monoclinic Sr4NiRh2C5 in C2/m by DFT (r2SCAN) -> volume 18.6 Å³ per atom
Ga2Al in Cmmm by DFT (r2SCAN) -> volume 16.9 Å³ per atom
monoclinic Li4GeTcO6 in C2 by DFT (r2SCAN) -> volume 8.9 Å³ per atom
tetragonal YbZn11 in I41/amd by DFT (r2SCAN) -> volume 15.3 Å³ per atom
orthorhombic YAu in Cmcm by DFT (r2SCAN) -> volume 23.8 Å³ per atom [experimental value: YAu (Pm-3m): volume = 22.54 Å³/atom (diffraction)]
orthorhombic Mg8Pt2Ag in Imm2 by DFT (r2SCAN) -> volume 19.0 Å³ per atom
trigonal AgRhNpO6 in P-31c by DFT (r2SCAN) -> volume 12.7 Å³ per atom
K2MnPu2Se6 in C2/m by r2SCAN+rVV10 -> volume 29.8 Å³ per atom